1. AuCu I, +2% axial strain along [110] at fixed cross-section: rVV10+SOC mean density of states in a window of roughly ±0.2 eV centred on EF 0.331 states/eV per atom, ⟨vF⟩ 8.934 10⁵ m/s, E_strain 3.197 meV atom⁻¹, tension-positive uniaxial stress 3.278 GPa
2. InGa2AlAs4 (Amm2), -2% uniaxial strain along [100]: r2SCAN+D4 E_strain 3.341 meV atom⁻¹, tension-positive uniaxial stress -2.266 GPa
3. WSSe (R3m): GFN1-xTB (tight binding) (remark: doubtful: it relaxed to a cell whose proportions differ from the given one's by over 8%; without LO-TO splitting) maximum zone-center phonon frequency (no LO-TO splitting) 418 cm-1 [measured: WSSe (Janus 2H-type monolayer, P3m1): highest zone-centre phonon 423 cm⁻¹ (monolayer, 10 K, Raman)]
4. Br5InK4 (I4/m, No. 87): r2SCAN enthalpy of formation -1.82 eV/atom
5. Rh4Ta3V (I4/mmm, No. 139): PBEsol enthalpy of formation -0.44 eV/atom
6. CsNO2 (Imm2): PBEsol (remark: doubtful) electron effective mass m* 3.80 m₀
7. KLi2RbSe2 (P4mm, No. 99), (110)-plane biaxial strain: -3%: LDA (remark: without LO-TO splitting) maximum zone-center phonon frequency (no LO-TO splitting) 386 cm-1
8. BaCoIn3 (Pm-3m): r2SCAN (remark: doubtful) mean density of states in a window of roughly ±0.2 eV centred on EF 0.574 states/eV per atom
9. Ru3V (Pmm2, No. 25): MACE-MPA-0 (machine-learned potential) enthalpy of formation -0.10 eV/atom
10. Ga2N4ScY (P4mm, No. 99): r2SCAN (remark: doubtful) electron effective mass m* 0.33 m₀
11. CsH2I (Pmmn, No. 59), (001)-plane biaxial strain: +2.4%: GW (G₀W₀@LDA) calculated lowest direct bandgap 6.568 eV
12. CoLi2O2S2Sr2 (I4/mmm, No. 139): MACE-MPA-0 (machine-learned potential) (remark: doubtful: it relaxed to a cell whose proportions differ from the given one's by over 8%; without LO-TO splitting) maximum zone-center phonon frequency (no LO-TO splitting) 489 cm-1
13. C2O2Rb (C2/m, No. 12): DD-RSH-CAM calculated lowest direct bandgap 6.449 eV
14. CaCu2Si2 (Fmmm, No. 69): PBEsol shear sound speed (polycrystalline) 3.546 km s⁻¹, Debye temperature derived from elastic moduli 467.6 K
15. S2SnSr (R-3m, No. 166): r2SCAN enthalpy of formation -1.39 eV/atom
16. RhTi3 (Fm-3m, No. 225): HSE06 (remark: not the ground state) calculated bandgap 0.00 eV
17. Bi3SbSe6 (R3m, No. 160): DD-r2SCANH+SOC (remark: doubtful: the gap is so narrow that the bands may be crossed or inverted) calculated bandgap 0.12 eV
18. CaPbSSe (R3m, No. 160): mTASK (remark: doubtful) electron effective mass m* 0.33 m₀
19. fergusonite lutetium tantalate (C2/c, No. 15), (001)-plane biaxial strain: -2.4%: r2SCAN+SOC calculated lowest direct bandgap 4.450 eV
20. CsLiSe (P42/mmc): PBEsol direction-averaged hole mass mh (harmonic mean) 1.583 m₀, single-crystal elastic constant C11 22.77 GPa, single-crystal elastic constant C12 24.99 GPa, single-crystal elastic constant C13 12.50 GPa, single-crystal elastic constant C33 31.38 GPa
21. La4Mg3Ga (R-3m), at 3 GPa: PBEsol mean density of states in a window of roughly ±0.2 eV centred on EF 0.910 states/eV per atom
22. Cs3RbCu2P2 (Pm): PBEsol wavenumber of the lowest-lying optical phonon at the Brillouin zone centre (negative if imaginary) 38.11 cm-1
23. Ca2CsRbSb2 (P4mm, No. 99): MACE-MPA-0 (machine-learned potential) K0 19 GPa
24. S2Se4V2W (Cm, No. 8): r2SCAN+D3(BJ) magnetization M 0.19 μB per atom
25. Cu2S4V (P-42m, No. 111), (001)-plane biaxial strain: +2.4%: r2SCAN+rVV10 mean density of states in a window of roughly ±0.2 eV centred on EF 0.763 states/eV per atom
26. Pd2Ta (Immm, No. 71): r2SCAN mean density of states in a window of roughly ±0.2 eV centred on EF 0.557 states/eV per atom, ⟨vF⟩ 5.361 10⁵ m/s, direction-averaged ωp 5.485 eV, direction-averaged ρλ 9.780 10⁻¹⁶ Ω m²
27. C9GeSn2 (P3m1, No. 156): SevenNet-l3i5 (machine-learned potential) wavenumber of the lowest-lying optical phonon at the Brillouin zone centre (negative if imaginary) 30.95 cm-1
28. Cr6N2PdPt (Fm-3m, No. 225), under +4.5% shear between [001] and [110]: r2SCAN spin polarization around the Fermi energy 33.57 %, shear stress component 3.288 GPa
29. AgAlS4Si (I-4, No. 82): r2SCAN wavenumber of the lowest-lying optical phonon at the Brillouin zone centre (negative if imaginary) 64.91 cm-1, average electronic part of the relative permittivity 4.947, long-wavelength index of refraction (isotropic average) 2.224, signed birefringence (nε − nω) -0.015
30. CoLuOP (P4/nmm, No. 129), (001)-plane biaxial strain: -1.5%: r2SCAN mean atomic volume 13.6 A^3/atom
31. gallium telluride (R-3m, No. 166), uniaxial strain ∥ [11-20]: -0.75%: HSE06+D3(BJ) mean atomic volume 28.7 A^3/atom [measured: unstrained GaTe (C2/m): volume 29.94 Å³/atom (diffraction)]
32. Pb3SSe3Zn (Amm2, No. 38): HSE06 mean atomic volume 28.2 A^3/atom